formula; space group; system; theory; remark; result; expt.
hexagonal silver hydrogen fluoride; P63/mmc; +1.6% biaxial strain parallel to (0001); HSE06; -; "lattice constant a 3.878 Å; length of lattice vector c 9.148 Å; ρ_calc 4.095 g cm⁻³; avg. NN distance rNN 1.478 Å; minimum first-shell coordination distance d_min of F 1.131 Å; maximum first-shell F–neighbour separation r_max 1.131 Å"; -
orthorhombic Rh5Nb; Cmmm; -1.6% biaxial strain parallel to (010); r²SCAN; -; "lattice constant a 3.792 Å; length of lattice vector b 11.69 Å; length of lattice vector c 3.804 Å; ρ_calc 11.96 g cm⁻³; avg. NN distance rNN 2.684 Å; minimum first-shell coordination distance d_min of Nb 2.685 Å"; -
HfSiO4; I41/amd; -1.5% uniaxial strain along [110]; r²SCAN; -; "lattice constant a 6.537 Å; length of lattice vector c 5.977 Å; ρ_calc 7.039 g cm⁻³; avg. NN distance rNN 1.702 Å; minimum first-shell coordination distance d_min of Hf 2.098 Å; maximum first-shell Hf–neighbour separation r_max 2.261 Å"; "unstrained HfSiO4 (hafnon (zircon type), I41/amd): a = 6.572, c = 5.963 Å (synthetic); unstrained HfSiO4 (hafnon, I41/amd): density 6.97 g/cm³ (calculated from X-ray cell, synthetic)"
triclinic Ni4Ca7Sr; P1; +4.5% biaxial strain parallel to (100); r²SCAN; -; "lattice constant a 7.303 Å; length of lattice vector b 7.585 Å; length of lattice vector c 8.169 Å; ρ_calc 2.634 g cm⁻³; avg. NN distance rNN 2.711 Å; minimum first-shell coordination distance d_min of Ni 2.286 Å"; -
tetragonal NiPt4Fe5; P4/mmm; -; r²SCAN; -; "lattice constant a 2.701 Å; length of lattice vector c 18.39 Å; ρ_calc 13.85 g cm⁻³; avg. NN distance rNN 2.634 Å"; -
monoclinic RuTa2; C2/m; -; r²SCAN; -; "lattice constant a 10.24 Å; length of lattice vector b 3.174 Å; length of lattice vector c 6.523 Å; ρ_calc 15.50 g cm⁻³; avg. NN distance rNN 2.685 Å; cell angle beta (conventional cell) 110.6 degrees"; -
WZ aluminum arsenide; -; under uniaxial strain of +1% in the [0001] direction; PBEsol; -; "lattice constant a 4.000 Å; length of lattice vector c 6.654 Å; ρ_calc 3.670 g cm⁻³; avg. NN distance rNN 2.460 Å; minimum first-shell coordination distance d_min of Al 2.460 Å; maximum first-shell Al–neighbour separation r_max 2.480 Å"; unstrained AlAs (sphalerite, F-43m): density 3.732 g/cm³ (293 K, X-ray density)
BaY2Se3; P-3m1; C2/m order; r²SCAN; -; "lattice constant a 4.209 Å; length of lattice vector c 10.65 Å; ρ_calc 5.610 g cm⁻³; avg. NN distance rNN 2.961 Å"; -
6R-tantalum(IV) sulfide; R3m; -; r²SCAN+D3(BJ); -; "lattice constant a 3.342 Å; length of lattice vector c 35.72 Å; ρ_calc 7.070 g cm⁻³; avg. NN distance rNN 2.464 Å; minimum first-shell coordination distance d_min of S 2.459 Å; maximum first-shell S–neighbour separation r_max 2.472 Å"; "a = 3.335, c = 35.85 Å (hR6, hexagonal cell); TaS2 (trigonal): density 7.1 g/cm³ (powder, pyknometric)"
orthorhombic Al6PSb5; Pmmm; at 1.5 gigapascals; r²SCAN; -; "lattice constant a 3.185 Å; length of lattice vector b 7.143 Å; length of lattice vector c 10.79 Å; ρ_calc 5.423 g cm⁻³; avg. NN distance rNN 2.850 Å; minimum first-shell coordination distance d_min of P 2.600 Å"; -
orthorhombic C8O4Se2; Pnnm; at 0.5 gigapascals; r²SCAN+D3(BJ); -; "lattice constant a 3.951 Å; length of lattice vector b 8.830 Å; length of lattice vector c 11.50 Å; ρ_calc 2.633 g cm⁻³; avg. NN distance rNN 1.347 Å; minimum first-shell coordination distance d_min of C 1.200 Å"; C8O4Se2 (Pnnm): a = 4.155, b = 8.943, c = 11.601 Å (diffraction, on the paper's own axes)
C14H14N4O4; P-1; at 0.5 GPa; HSE06+D3; -; "lattice constant a 4.635 Å; length of lattice vector b 8.629 Å; length of lattice vector c 8.860 Å; ρ_calc 1.528 g cm⁻³; avg. NN distance rNN 1.134 Å; minimum first-shell coordination distance d_min of H 1.036 Å"; -
monoclinic PdPtSi2; P21/m; +2.4% biaxial strain parallel to (010); r²SCAN; -; "lattice constant a 5.713 Å; length of lattice vector b 3.456 Å; length of lattice vector c 6.169 Å; ρ_calc 9.753 g cm⁻³; avg. NN distance rNN 2.446 Å; minimum first-shell coordination distance d_min of Pd 2.446 Å"; -
tetragonal Cs2TeO2F4; I4/mmm; -; HSE06; doubtful: two programs disagree under PBEsol; "lattice constant a 6.324 Å; length of lattice vector c 10.10 Å; avg. NN distance rNN 2.183 Å; minimum first-shell coordination distance d_min of F 1.941 Å; maximum first-shell F–neighbour separation r_max 1.941 Å"; -
monoclinic C6H6N2O5; P21/c; -; HSE06+D3; -; "lattice constant a 6.602 Å; length of lattice vector b 8.185 Å; length of lattice vector c 15.64 Å; ρ_calc 1.622 g cm⁻³; avg. NN distance rNN 1.134 Å; cell angle beta (conventional cell) 115.6 degrees"; -
rhombohedral Mn3CrTe8; R-3m; -; rev-vdW-DF2; -; "lattice constant a 7.513 Å; length of lattice vector c 18.95 Å; ρ_calc 6.654 g cm⁻³; avg. NN distance rNN 2.669 Å"; -